Calculated properties

When Mg2SnGeN4 [Pmn21] is calculated with HSE06, the calculated band gap is 2.73 eV.
When AsPO4 [Pnma, #62] is calculated with HSE06+D3, the calculated band gap is 6.57 eV.
We ran DD-r2SCANH with spin-orbit coupling on SrSi7P10 [P1] and found that its calculated band gap is 1.43 eV.
When hexagonal calcium monoaluminate is calculated with HSE06, the calculated band gap is 5.99 eV.
When CaAl2Si2-type BaMg2As2 is calculated with r2SCAN, the calculated band gap is 1.44 eV.
We ran HSE06 on vanadium molybdenum oxide (VMo2O6) [P42/mnm, #136] and found that its calculated band gap is 0.79 eV.
When potassium aluminum telluride (KAlTe2) [I4/mcm, #140] is calculated with HSE06, the calculated band gap is 2.43 eV.
We ran HSE06 on LiCo(PO4)(OH) [P-1, #2] and found that its calculated band gap is 4.04 eV.
We ran r2SCAN on iron aluminum boride (Fe3Al2B2) [Cmmm, #65] and found that its calculated band gap is 0.00 eV.
When LuBi(BO3)2 [R-3, #148] is calculated with HSE06, the calculated band gap is 5.25 eV.
We ran r2SCAN+U on calcium titanium tungsten oxide (Ca2TiWO6) [P21/c, #14] and found that its calculated band gap is 0.92 eV.
We ran HSE06 on β-platinic oxide [Pnnm, #58] and found that its calculated band gap is 2.04 eV. When PtO2 (P-3m1) is measured, the band gap is 1.3 eV (film, optical).
When GaTeCl [Pnnm, #58] is calculated with HSE06, the calculated band gap is 3.03 eV.
When the Ta-Cr-Os compound Ta2CrOs [Fm-3m, #225] is calculated with r2SCAN, the calculated band gap is 0.00 eV.
When hafnium vanadium oxide (HfV3O9) [Cc, #9] is calculated with HSE06, the calculated band gap is 2.12 eV.
When potassium copper tantalum selenide (KCu2TaSe4) [Ama2, #40] is calculated with HSE06, the calculated band gap is 2.49 eV.
When cesium thorium selenide (Cs2Th2Se5) [Cmce, #64] is calculated with HSE06, the calculated band gap is 1.47 eV.
We ran HSE06 on Y5Au2 [C2/c] and found that its calculated band gap is 0.00 eV.
We ran HSE06 on KSr4(BO3)3 [Ama2] and found that its calculated band gap is 6.00 eV. In experiments on KSr4(BO3)3 (Ama2), the optical gap is 3.91 eV (powder, 298 K, diffuse reflectance).
We ran HSE06 on palladium sulfide (Pd2S3) [Pmmn, #59] and found that its calculated band gap is 1.07 eV.
We ran HSE06 on hexavanadium tridecaoxide [C2, #5] and found that its calculated band gap is 1.78 eV. Experiment gives V6O13 (phase not stated) a band gap of 0.12 eV (100 K, insulating phase, approximate, angle-integrated photoemission gap, soft X-ray photoemission).
We ran r2SCAN on titanium oxide (Ti4O5) [I4/m, #87] and found that its calculated band gap is 0.00 eV.
We ran r2SCAN on Pd3Cu5 [Cmmm] and found that its calculated band gap is 0.00 eV.
When vanadium boride (V5B6) [Cmmm, #65] is calculated with r2SCAN, the calculated band gap is 0.00 eV.